{"compound": "monoclinic Ru2IrO7", "space_group": "P2_1/c, monoclinic", "method": "r2SCAN+rVV10", "maximum magnetic moment on an individual atom [Bohr magnetons]": 0.94, "magnetization [T]": 0.00, "magnitude of the spin polarization at the Fermi level [%]": 0.00, "energy of the lowest non-ferromagnetic order relative to the ferromagnetic state [meV per magnetic atom]": -87}
{"compound": "Cu2SnO5", "space_group": "C2/c", "method": "r2SCAN", "maximum magnetic moment on an individual atom [Bohr magnetons]": 0.91, "magnetization [T]": 0.00, "energy of the lowest non-ferromagnetic order relative to the ferromagnetic state [meV per magnetic atom]": -78}
{"compound": "hexagonal Nb2Mn3Al", "space_group": "P6_3/mmc, hexagonal", "method": "r2SCAN", "maximum magnetic moment on an individual atom [Bohr magnetons]": 2.83, "magnetization [T]": 0.00, "magnitude of the spin polarization at the Fermi level [%]": 0.00, "energy of the lowest non-ferromagnetic order relative to the ferromagnetic state [meV per magnetic atom]": -185}
{"compound": "triclinic GaMo3O6", "space_group": "P-1, triclinic", "method": "r2SCAN", "maximum magnetic moment on an individual atom [Bohr magnetons]": 0.10, "magnetization [T]": 0.01, "magnitude of the spin polarization at the Fermi level [%]": 14, "energy of the lowest non-ferromagnetic order relative to the ferromagnetic state [meV per magnetic atom]": 388}
{"compound": "monoclinic Nd2NiMnO6", "space_group": "C2/m, monoclinic", "method": "r2SCAN+U", "remark": "4f moments left out", "maximum magnetic moment on an individual atom [Bohr magnetons]": 2.73, "magnetization [T]": 0.51, "energy of the lowest non-ferromagnetic order relative to the ferromagnetic state [meV per magnetic atom]": 27}
{"compound": "tetragonal Mn2GaSi", "space_group": "P4/mmm, tetragonal", "method": "r2SCAN", "maximum magnetic moment on an individual atom [Bohr magnetons]": 3.00, "magnetization [T]": 0.00, "magnitude of the spin polarization at the Fermi level [%]": 0.00, "energy of the lowest non-ferromagnetic order relative to the ferromagnetic state [meV per magnetic atom]": -28}
{"compound": "monoclinic Ta3Fe2Si", "space_group": "Pc, monoclinic", "method": "r2SCAN", "maximum magnetic moment on an individual atom [Bohr magnetons]": 2.42, "magnetization [T]": 0.00, "magnitude of the spin polarization at the Fermi level [%]": 0.00, "energy of the lowest non-ferromagnetic order relative to the ferromagnetic state [meV per magnetic atom]": -26}
{"compound": "monoclinic CrTiNb2S4", "space_group": "P2/c, monoclinic", "method": "r2SCAN+rVV10", "maximum magnetic moment on an individual atom [Bohr magnetons]": 3.39, "magnetization [T]": 0.00, "magnitude of the spin polarization at the Fermi level [%]": 0.00, "energy of the lowest non-ferromagnetic order relative to the ferromagnetic state [meV per magnetic atom]": -150}
{"compound": "hexagonal NiTi2V2N3", "space_group": "P6_3/mmc, hexagonal", "method": "r2SCAN", "maximum magnetic moment on an individual atom [Bohr magnetons]": 0.55, "magnetization [T]": 0.00, "magnitude of the spin polarization at the Fermi level [%]": 0.00, "energy of the lowest non-ferromagnetic order relative to the ferromagnetic state [meV per magnetic atom]": -4}
{"compound": "monoclinic La2NbAg", "space_group": "P2_1/c, monoclinic", "method": "r2SCAN", "maximum magnetic moment on an individual atom [Bohr magnetons]": 0.29, "magnetization [T]": 0.01, "magnitude of the spin polarization at the Fermi level [%]": 3}
{"compound": "Ni2SiO4", "space_group": "Pnma", "method": "r2SCAN", "maximum magnetic moment on an individual atom [Bohr magnetons]": 1.67, "magnetization [T]": 0.00, "energy of the lowest non-ferromagnetic order relative to the ferromagnetic state [meV per magnetic atom]": -7, "lab value": "ordered moment = 2.03 μB (for Ni, 2 K, neutron powder diffraction)"}
{"compound": "orthorhombic LaFe2CAs", "space_group": "Cmcm, orthorhombic", "method": "r2SCAN", "maximum magnetic moment on an individual atom [Bohr magnetons]": 2.28, "magnetization [T]": 0.00, "magnitude of the spin polarization at the Fermi level [%]": 0.00, "energy of the lowest non-ferromagnetic order relative to the ferromagnetic state [meV per magnetic atom]": -253}
{"compound": "MnPdGe2", "space_group": "P-3m1", "method": "r2SCAN", "maximum magnetic moment on an individual atom [Bohr magnetons]": 3.51, "magnetization [T]": 0.60, "magnitude of the spin polarization at the Fermi level [%]": 38, "energy of the lowest non-ferromagnetic order relative to the ferromagnetic state [meV per magnetic atom]": 7}
{"compound": "Li2MgTi3Sb2Te3", "space_group": "P63mc", "method": "r2SCAN", "maximum magnetic moment on an individual atom [Bohr magnetons]": 1.30, "magnetization [T]": 0.00, "magnitude of the spin polarization at the Fermi level [%]": 0.00, "energy of the lowest non-ferromagnetic order relative to the ferromagnetic state [meV per magnetic atom]": -58}
{"compound": "orthorhombic Ca7LaNi4Co4N8", "space_group": "Pmm2, orthorhombic", "method": "r2SCAN", "maximum magnetic moment on an individual atom [Bohr magnetons]": 1.42, "magnetization [T]": 0.10, "magnitude of the spin polarization at the Fermi level [%]": 77, "energy of the lowest non-ferromagnetic order relative to the ferromagnetic state [meV per magnetic atom]": -124}
{"compound": "orthorhombic Au2TiSi", "space_group": "Pnma, orthorhombic", "method": "r2SCAN", "maximum magnetic moment on an individual atom [Bohr magnetons]": 0.74, "magnetization [T]": 0.00, "magnitude of the spin polarization at the Fermi level [%]": 0.00, "energy of the lowest non-ferromagnetic order relative to the ferromagnetic state [meV per magnetic atom]": -21}
{"compound": "monoclinic PdRu2O4", "space_group": "P2/m, monoclinic", "method": "r2SCAN", "maximum magnetic moment on an individual atom [Bohr magnetons]": 0.38, "magnetization [T]": 0.02, "magnitude of the spin polarization at the Fermi level [%]": 8}
{"compound": "A15 Nb3Cr", "method": "r2SCAN", "maximum magnetic moment on an individual atom [Bohr magnetons]": 2.72, "magnetization [T]": 0.32, "magnitude of the spin polarization at the Fermi level [%]": 33, "energy of the lowest non-ferromagnetic order relative to the ferromagnetic state [meV per magnetic atom]": 34}
{"compound": "orthorhombic Co6InN3", "space_group": "Cmmm, orthorhombic", "method": "r2SCAN", "remark": "the magnetic order is undecided", "maximum magnetic moment on an individual atom [Bohr magnetons]": 1.95, "magnetization [T]": 0.78, "magnitude of the spin polarization at the Fermi level [%]": 53, "energy of the lowest non-ferromagnetic order relative to the ferromagnetic state [meV per magnetic atom]": 0.0}
{"compound": "triclinic Ga2NbO5", "space_group": "P-1, triclinic", "method": "r2SCAN", "remark": "the magnetic order is undecided", "maximum magnetic moment on an individual atom [Bohr magnetons]": 0.05, "magnetization [T]": 0.01, "magnitude of the spin polarization at the Fermi level [%]": 10, "energy of the lowest non-ferromagnetic order relative to the ferromagnetic state [meV per magnetic atom]": 1}
{"compound": "orthorhombic Sr3Ta3Ni4", "space_group": "Cmcm, orthorhombic", "method": "r2SCAN", "remark": "the magnetic order is undecided", "maximum magnetic moment on an individual atom [Bohr magnetons]": 0.07, "magnetization [T]": 0.01, "magnitude of the spin polarization at the Fermi level [%]": 9}
{"compound": "orthorhombic Pt2O2(SeO3)", "space_group": "Cmc2_1, orthorhombic", "method": "r2SCAN+rVV10", "remark": "the magnetic order is undecided", "maximum magnetic moment on an individual atom [Bohr magnetons]": 0.30, "magnetization [T]": 0.06, "magnitude of the spin polarization at the Fermi level [%]": 81, "energy of the lowest non-ferromagnetic order relative to the ferromagnetic state [meV per magnetic atom]": 0.0}
{"compound": "monoclinic BaVAg6", "space_group": "Pm, monoclinic", "method": "r2SCAN", "maximum magnetic moment on an individual atom [Bohr magnetons]": 1.47, "magnetization [T]": 0.00, "magnitude of the spin polarization at the Fermi level [%]": 0.00}
{"compound": "monoclinic La2FeRhTe6", "space_group": "P2_1/m, monoclinic", "method": "r2SCAN+rVV10", "remark": "the magnetic order is undecided", "maximum magnetic moment on an individual atom [Bohr magnetons]": 3.19, "magnetization [T]": 0.00, "magnitude of the spin polarization at the Fermi level [%]": 0.00, "energy of the lowest non-ferromagnetic order relative to the ferromagnetic state [meV per magnetic atom]": -4}
{"compound": "LiNbO3-type manganese titanate", "method": "r2SCAN+U", "maximum magnetic moment on an individual atom [Bohr magnetons]": 4.17, "magnetization [T]": 0.00, "energy of the lowest non-ferromagnetic order relative to the ferromagnetic state [meV per magnetic atom]": -21, "lab value": "ordered moment = 3.9 μB (for Mn, 2 K, neutron diffraction)"}
{"compound": "SrTcO3", "space_group": "Cmc21", "method": "HSE06", "maximum magnetic moment on an individual atom [Bohr magnetons]": 1.60, "magnetization [T]": 0.00, "lab value": "SrTcO3 (perovskite, Pnma): ordered moment = 1.9 μB (powder, for Tc, earlier experiment)"}
{"compound": "monoclinic MgTiO2", "space_group": "C2, monoclinic", "method": "r2SCAN+U", "maximum magnetic moment on an individual atom [Bohr magnetons]": 1.25, "magnetization [T]": 0.00, "energy of the lowest non-ferromagnetic order relative to the ferromagnetic state [meV per magnetic atom]": -117}
{"compound": "triclinic RuO3 (ruthenium trioxide)", "space_group": "P-1, triclinic", "method": "r2SCAN+rVV10", "remark": "the magnetic order is undecided", "maximum magnetic moment on an individual atom [Bohr magnetons]": 0.81, "magnetization [T]": 0.00, "energy of the lowest non-ferromagnetic order relative to the ferromagnetic state [meV per magnetic atom]": 0.0}
{"compound": "tetragonal MnPdZn", "space_group": "P4/mmm, tetragonal", "method": "r2SCAN", "maximum magnetic moment on an individual atom [Bohr magnetons]": 4.03, "magnetization [T]": 0.00, "magnitude of the spin polarization at the Fermi level [%]": 0.00, "energy of the lowest non-ferromagnetic order relative to the ferromagnetic state [meV per magnetic atom]": -21}
{"compound": "GdHBr", "space_group": "R3m", "method": "r2SCAN+rVV10", "maximum magnetic moment on an individual atom [Bohr magnetons]": 7.04, "magnetization [T]": 0.00, "magnitude of the spin polarization at the Fermi level [%]": 0.00, "energy of the lowest non-ferromagnetic order relative to the ferromagnetic state [meV per magnetic atom]": -6}
{"compound": "orthorhombic V2AuGe", "space_group": "Pmmn, orthorhombic", "method": "r2SCAN", "maximum magnetic moment on an individual atom [Bohr magnetons]": 1.95, "magnetization [T]": 0.00, "magnitude of the spin polarization at the Fermi level [%]": 0.00}
{"compound": "SrTiC", "space_group": "P42/m", "method": "r2SCAN", "maximum magnetic moment on an individual atom [Bohr magnetons]": 0.10, "magnetization [T]": 0.00, "magnitude of the spin polarization at the Fermi level [%]": 0.00, "energy of the lowest non-ferromagnetic order relative to the ferromagnetic state [meV per magnetic atom]": -13}